First-principles data

formula & space group & functional & result & measured \\
\hline
O2Si & C2/c & HSE06 hybrid DFT & calculated lowest direct bandgap 7.77 eV & O2Si (P42/mnm): optical gap = 8.75 eV (single crystal, 290 K, optical absorption threshold) \\
C5Ca3Mn2N10 & C2/m & HSE06 hybrid DFT & calculated lowest direct bandgap 4.32 eV & - \\
CaO5SiTc & C2/c & HSE06 hybrid DFT & calculated lowest direct bandgap 3.07 eV & - \\
Ag2GeHgSSe3 & Cm & HSE06 hybrid DFT & calculated lowest direct bandgap 0.83 eV & - \\
B2F8Hg3S2 & I-4 & HSE06+D3 & calculated lowest direct bandgap 1.62 eV; calculated band gap with SOC 1.59 eV; ρ_calc 5.70 g cm⁻³; signed distance to the hull of all other phases (positive above) 107 meV atom⁻¹ & - \\
MgBeSi2P4 & Pc & HSE06 hybrid DFT & calculated lowest direct bandgap 2.40 eV; ρ_calc 2.37 g cm⁻³; signed distance to the hull of all other phases (positive above) 44 meV atom⁻¹ & - \\
AsTe3 & P-3 & HSE06 hybrid DFT & calculated lowest direct bandgap 0.43 eV; calculated band gap with SOC 0.05 eV & - \\
B9C2N9 & Pm & HSE06 hybrid DFT & calculated lowest direct bandgap 2.70 eV & - \\
InGa3As3P & Pmn21 & HSE06 hybrid DFT & calculated lowest direct bandgap 1.37 eV & - \\
Ba2In2O6Sr & C2/m & HSE06 hybrid DFT & calculated lowest direct bandgap 2.91 eV; calculated band gap with SOC 2.15 eV; ρ_calc 6.16 g cm⁻³; signed distance to the hull of all other phases (positive above) 43 meV atom⁻¹ & - \\
olivine-type Mg2SiS4 & Pnma & HSE06 hybrid DFT & calculated lowest direct bandgap 4.03 eV & - \\
AlFeOsV & F-43m & r2SCANh & calculated lowest direct bandgap 0.89 eV; ρ_calc 10.80 g cm⁻³; signed distance to the hull of all other phases (positive above) 92 meV atom⁻¹ & - \\
Bi2Mn4O17 & P-1 & HSE06 hybrid DFT & calculated lowest direct bandgap 2.27 eV; calculated band gap with SOC 2.19 eV & - \\
NaPSn & P63mc & HSE06 hybrid DFT & calculated lowest direct bandgap 1.76 eV & - \\
O5Rb2Ti2 & C2/m & HSE06 hybrid DFT & calculated lowest direct bandgap 5.15 eV & - \\
PdSe & P42/mbc & HSE06 hybrid DFT & calculated lowest direct bandgap 1.03 eV; calculated band gap with SOC 0.94 eV; ρ_calc 7.73 g cm⁻³ & PdSe (B34, P42/m): band gap = 0.2 eV (polycrystal, thermal gap, n-type); PdSe (P42/m): density = 7.8 g/cm³ \\